With PBE, we obtain for trigonal In6As2PSb3 (P31m) (remark: without LO-TO splitting) a highest Γ-point phonon frequency of 282 1/cm.

With PBE, we obtain for rhombohedral Cu6Hg3As4S12 (R3) (uniaxially strained by +1% along [0001]) a lattice parameter a of 13.91 angstrom, a c-axis length of 9.554 angstrom, a mass per unit volume of 5.185 g cm⁻³, a mean nearest-neighbour distance of 2.345 angstrom, a minimum first-shell coordination distance d_min of S of 2.294 angstrom and a longest center-to-vertex distance in the S coordination polyhedron of 2.623 angstrom. As measured, unstrained Cu6Hg3As4S12 (R3) has a = 13.73, c = 9.329 Å (diffraction). As measured, unstrained Cu6Hg3As4S12 (aktashite, R3) has a density of 5.5 g/cm³ (experimental density).